{"formula": "double perovskite Sr2FeSbO6", "sg": "P2_1/c, monoclinic", "xc": "DFT (PBE)", "net spin moment [Bohr magnetons per atom]": 0.00}
{"formula": "Cu3Mn3O8", "sg": "R-3m, rhombohedral", "xc": "r2SCAN meta-GGA", "ρ [g/cm³]": 5.69, "atomisation energy per atom [eV/atom]": 4.66, "total density of states (TDOS) at E_F [per eV per atom]": 0.41}
{"formula": "Hf2Nb7B2C9", "sg": "Cmmm, orthorhombic", "case": "ISPIN = 1", "xc": "r2SCAN meta-GGA", "mean atomic volume [A^3/atom]": 11.0}
{"formula": "Nb5GaSb2", "sg": "I4/mcm, tetragonal", "xc": "r2SCAN meta-GGA", "mean atomic volume [A^3/atom]": 18.3}
{"formula": "AlVO4", "sg": "P-1, triclinic", "xc": "DFT (PBEsol)", "ρ [g/cm³]": 3.31}
{"formula": "TlCa2MnO5", "sg": "Ima2, orthorhombic", "xc": "r²SCAN+U", "E_f [eV/atom]": -2.30}
{"formula": "PaNS", "sg": "P2_13, cubic", "case": "ISPIN = 1", "xc": "r²SCAN+rVV10", "mean atomic volume [A^3/atom]": 18.2}
{"formula": "CsLaO2", "sg": "P6_3/mmc, hexagonal", "xc": "DFT (PBE)", "net spin moment [Bohr magnetons per atom]": 0.00}
{"formula": "dolomite-type MgCd(CO3)2", "sg": "R-3, rhombohedral", "xc": "DD-RSH-CAM with spin-orbit coupling", "theoretical band gap [eV]": 8.15}
{"formula": "RbNiBr3", "sg": "P6_3/mmc, hexagonal", "xc": "DFT (PBE)", "ρ [g/cm³]": 4.20, "formation energy ΔE_cp relative to the most competing phases [meV/atom]": -1, "atomisation energy per atom [eV/atom]": 2.88}
{"formula": "Tl2MnF6", "sg": "F-43m, cubic", "xc": "r²SCAN+U", "theoretical minimum direct energy gap [eV]": 1.33}
{"formula": "MgWO4", "sg": "Imma, orthorhombic", "xc": "r2SCAN meta-GGA", "E_f [eV/atom]": -2.52, "lab value": "MgWO4 (P2/c): formation enthalpy = -345.2 kcal/mol, or -2.495 eV/atom (298 K)"}
{"formula": "TaRh2", "sg": "Pnma", "xc": "DFT (PBE)", "E_f [eV/atom]": -0.58}
{"formula": "Li2InAlF6", "sg": "P6_3, hexagonal", "xc": "r2SCAN meta-GGA", "mean atomic volume [A^3/atom]": 14.6}
{"formula": "BaSrSnS4", "sg": "P21/m", "xc": "r²SCAN+rVV10", "ρ [g/cm³]": 3.99, "atomisation energy per atom [eV/atom]": 4.52}
{"formula": "MoTc2Si", "sg": "P4/mmm, tetragonal", "xc": "r2SCAN meta-GGA", "rigidity modulus [GPa]": 102, "modulus of elasticity [GPa]": 273}
{"formula": "BiMgF7", "sg": "C2/c, monoclinic", "xc": "r2SCAN meta-GGA", "mean atomic volume [A^3/atom]": 12.2}
{"formula": "NbFe3B2", "sg": "P6/mmm, hexagonal", "xc": "DFT (PBE)", "net spin moment [Bohr magnetons per atom]": 0.45}
{"formula": "ScWF6", "sg": "P4/m, tetragonal", "xc": "r2SCAN meta-GGA", "magnetization μ_0M (r2SCAN) [T]": 0.00}
{"formula": "NaRuAs", "sg": "P2_1/c, monoclinic", "xc": "r2SCAN meta-GGA", "net spin moment [Bohr magnetons per atom]": 0.00}
{"formula": "CeOF", "sg": "P4/nmm, tetragonal", "xc": "r2SCAN meta-GGA", "largest site-resolved magnetic moment [μB]": 0.93, "μ_0M [T]": 0.25, "E(lowest non-FM order) − E(FM) [meV per magnetic atom]": 1}
{"formula": "KNaBe2H6", "sg": "I4/mmm, tetragonal", "xc": "r2SCAN meta-GGA", "E_f [eV/atom]": -0.24}
{"formula": "CaVMoO6", "sg": "Cm, monoclinic", "xc": "r2SCAN meta-GGA", "remark": "the magnetic order is undecided", "net spin moment [Bohr magnetons per atom]": 0.11}
{"formula": "Zr2Ti4Ag3", "sg": "I4/mmm, tetragonal", "xc": "r2SCAN meta-GGA", "rigidity modulus [GPa]": 45, "modulus of elasticity [GPa]": 119}
{"formula": "MnFe3As2", "sg": "P4mm", "xc": "r2SCAN meta-GGA", "formation energy ΔE_cp relative to the most competing phases [meV/atom]": 30, "total density of states (TDOS) at E_F [per eV per atom]": 0.48}
{"formula": "Mn4NiSb5", "sg": "P-6m2, hexagonal", "xc": "r2SCAN meta-GGA", "net spin moment [Bohr magnetons per atom]": 1.50}
{"formula": "LiBaPt3Ga", "sg": "Amm2, orthorhombic", "xc": "r2SCAN meta-GGA", "mean atomic volume [A^3/atom]": 18.8}
{"formula": "FeCr(BO3)2", "sg": "R-3, rhombohedral", "xc": "r2SCAN meta-GGA", "ρ [g/cm³]": 4.26, "formation energy ΔE_cp relative to the most competing phases [meV/atom]": -1, "atomisation energy per atom [eV/atom]": 6.08}
{"formula": "CrB2", "sg": "Fd-3m", "xc": "DFT (PBE)", "mean atomic volume [A^3/atom]": 7.2, "lab value": "CrB2 (P6/mmm): volume = 7.82 Å³/atom (diffraction)"}
{"formula": "YNi2B2C", "sg": "I4/mmm", "xc": "DFT (PBE)", "E_f [eV/atom]": -0.52}
{"formula": "Li2ZrSiO5", "sg": "P-1", "xc": "r2SCAN meta-GGA", "net spin moment [Bohr magnetons per atom]": 0.00}
{"formula": "Ca2NiO2(AsO4)", "sg": "Cmc2_1, orthorhombic", "xc": "r²SCAN+U", "E_f [eV/atom]": -2.20}